First-principles data

ordered Cd0.25Zn0.75O (space group No. 8)
functional: RPBE
theoretical energy band gap: 0.4 eV
experiment: Cd0.25Zn0.75O (alloy, P63mc): band gap 2.46 eV (film, near-band-edge luminescence)

cubic TiBaO3 (space group No. 221)
functional: r²SCAN
theoretical direct band gap: 2.330 eV
experiment: band gap 3.41 eV (thermal gap from high-temperature equilibrium conductivity (above 600 C), conductivity minimum vs PO2)